Calculated properties

Crystal & Space group & System & experiment & Functional & Remark & Result \\
\hline
CoLaP & I4$_{1}$md & - & - & BEEF-vdW & - & atomic volume 19.0 Å3/atom \\
ordered In$_{0.5}$Ga$_{0.5}$As$_{0.75}$Sb$_{0.25}$ & Amm2 & - & - & PET-MAD-S 1.6 (machine-learned potential) & - & bulk modulus B$_{0}$ 54 GPa \\
Ge$_{2}$SiTi$_{3}$W$_{3}$ & P$\bar{6}$2m & - & - & DFT (r2SCAN) & - & crystallographic density D$_{x}$ 10.41 g/cm3; mean NN distance 2.562 Å; a 6.993 Å; cell length c 3.272 Å; average nearest-neighbor distance around W (CN = 4) 2.535 Å \\
CaCu$_{5}$ & F$\bar{4}$3m & - & - & DFT (PBEsol) & doubtful: two programs disagree under PBEsol & direction-averaged ρλ 13.48 10⁻¹⁶ Ω m² \\
TaTiN2 & P31m & - & - & DFT (PBEsol) & - & atomic volume 10.8 Å3/atom \\
BaMgSr$_{2}$ & P4/mmm & at the lattice parameters of BaSr$_{2}$Zn & - & hybrid DFT (HSE06) & - & calculated band gap 0.00 eV \\
AgLa$_{2}$Mg & Fm$\bar{3}$m & - & - & r2SCAN+SOC & - & atomic volume 29.7 Å3/atom \\
Br$_{2}$Cl$_{3}$Fr$_{2}$Na$_{3}$ & Cm & - & - & hybrid DFT (HSE06) & doubtful: it includes the strain energy of another functional's geometry & mixing energy relative to Fr$_{2}$Na$_{3}$Br$_{5}$ and Fr$_{2}$Na$_{3}$Cl$_{5}$ in the C2/m structure 2.353 meV per atom \\
ordered Ta$_{0.5}$Nb$_{0.5}$Bi & Pmm2 & (010) in-plane biaxial strain of -1% & - & DFT (PBEsol) & without LO-TO splitting & ω$_{max}$(Γ) 218 cm^-1 \\
Ca$_{4}$CdS$_{6}$Sr & C2/m & at the lattice parameters of SrCa$_{4}$CdSe$_{6}$ & - & DFT (PBEsol) & without LO-TO splitting & ω$_{max}$(Γ) 231 cm^-1 \\
BiGaS$_{6}$Sb$_{2}$ & R3m & - & - & HSE06+D3(BJ) & without LO-TO splitting & ω$_{max}$(Γ) 315 cm^-1 \\
ordered Zr$_{0.5}$Ti$_{0.5}$F$_{2}$ & Pm & - & - & DFT-LDA & doubtful: it includes the strain energy of another functional's geometry & mixing energy relative to TiF$_{2}$ and ZrF$_{2}$ in the R3m structure 13.98 meV per atom \\
LaMgNiSi$_{2}$ & I$\bar{4}$m2 & - & - & DFT (r2SCAN) & - & atomic volume 18.4 Å3/atom \\
SrGaP & P3m1 & - & - & DFT (PBEsol) & - & C$_{44}$ 41.43 GPa; Hill-averaged Poisson ratio 0.246; aggregate compressional wave velocity V$_{P}$ 4.414 km/s; polycrystalline transverse sound velocity 2.562 km/s; elastic Debye temperature θ$_{D}$ 294.8 K \\
Cu$_{6}$IrPtRh$_{4}$ & Cm & - & - & DFT (PBEsol) & - & atomic volume 12.7 Å3/atom \\
Bi$_{2}$WO$_{6}$ (BWO) & Aea2 & -2.25% strain along [010], no Poisson relaxation & - & SCAN+rVV10 & - & calculated lowest direct band-gap energy E$_{dir}$ 2.400 eV \\
C$_{3}$Ge$_{5}$ & R3m & - & - & DFT (PBEsol) & - & atomic volume 14.9 Å3/atom \\
Al$_{2}$NP & Pmn2$_{1}$ & +2% biaxial (001) strain at constant perpendicular cell length & - & PET-MAD-S 1.6 (machine-learned potential) & - & total energy per atom referenced to zero strain 11.90 meV per atom; average in-plane stress (tensile positive) 6.235 GPa \\
PtNO2F6 & Cmmm & at 2 GPa & - & rVV10 & - & mean density of states in a window of roughly ±0.2 eV centred on E$_{F}$ 0.645 states/eV per atom; spin polarization ratio near the Fermi energy -74.80 %; largest single-site spin moment (m$_{max}$) 0.399 μ_B \\
YTlSe2 & P63/mmc & +2% biaxial strain in the (0001) plane, other dimensions held & - & DFT (PBEsol) & - & lowest zone-center optical phonon frequency (negative if imaginary) 32.67 cm^-1; average high-frequency dielectric constant 8.283; direction-averaged n(0) 2.878; double refraction (n$_{e}$ − n$_{o}$) 0.128 \\
ordered Sn$_{0.5}$Ge$_{0.25}$Si$_{0.25}$ & P3m1 & - & - & DFT-LDA & - & E$_{form}$ 0.13 eV atom⁻¹ \\
ordered Hf$_{0.75}$Ti$_{0.25}$Sn$_{2}$ & P422 & - & - & DFT (r2SCAN) & - & crystallographic density D$_{x}$ 8.412 g/cm3; mean NN distance 2.936 Å; a 7.100 Å; cell length c 6.003 Å; average nearest-neighbor distance around Hf (CN = 10) 2.988 Å; average nearest-neighbor distance around Ti (CN = 10) 2.937 Å \\
ordered Mg$_{1.5}$Cd$_{0.5}$Pd$_{3}$Si & R3m & - & - & DFT (PBEsol) & - & polycrystalline transverse sound velocity 2.793 km/s; elastic Debye temperature θ$_{D}$ 370.4 K \\
MgPtSi & F$\bar{4}$3m & - & - & PET-OMAD-S (machine-learned potential) & without LO-TO splitting & ω$_{max}$(Γ) 304 cm^-1 \\
PtCd5 & P-62m & - & - & DFT (PBEsol) & - & calculated band gap 0.00 eV \\
AlPt & Pm$\bar{3}$m & at the lattice parameters of PtCu & - & DFT (r2SCAN) & - & mean NN distance 2.591 Å; mean Al-site bond distance (CN = 8) 2.591 Å \\
ordered Mg$_{0.5}$Cd$_{0.5}$S$_{0.5}$Se$_{0.5}$ & Pmm2 & +1.6% biaxial (010) strain at constant perpendicular cell length & - & DD-RSH-CAM & - & calculated band gap 3.05 eV \\
CdCl$_{6}$GeK$_{2}$ & R3 & - & - & PET-OMat-S (machine-learned potential) & - & C$_{44}$ 4.98 GPa; Hill-averaged Poisson ratio 0.389; aggregate compressional wave velocity V$_{P}$ 3.470 km/s; polycrystalline transverse sound velocity 1.480 km/s; elastic Debye temperature θ$_{D}$ 162.9 K \\
TaS$_{2}$ (tantalum(IV) sulfide) & R$\bar{3}$m & -2.4% strain along [1$\bar{1}$00], no Poisson relaxation & unstrained TaS2 (2H, P63/mmc): highest zone-centre phonon 404 cm⁻¹ (single crystal, 300 K, Raman spectroscopy) & rVV10 & without LO-TO splitting & ω$_{max}$(Γ) 366 cm^-1 \\
RbTaSCl4 & C2 & - & - & r2SCAN+D3(BJ) & - & crystallographic density D$_{x}$ 3.805 g/cm3; mean NN distance 2.458 Å; a 11.30 Å; b 5.282 Å; cell length c 6.974 Å; ∠(a, c) of the conventional cell 112.7 deg \\
Zr2S & P-3m1 & - & - & HSE12s & - & mean density of states in a window of roughly ±0.2 eV centred on E$_{F}$ 0.281 states/eV per atom; average Fermi velocity 4.983 10⁵ m/s \\
AlCuGaTi & Pmmm & - & - & PBEsol+DMFT & - & maximum PM-phase persistent d-shell moment 0.178 μ_B; highest instantaneous on-site magnetic moment of the d electrons 1.664 μ_B; quasiparticle mass renormalisation 1.147 \\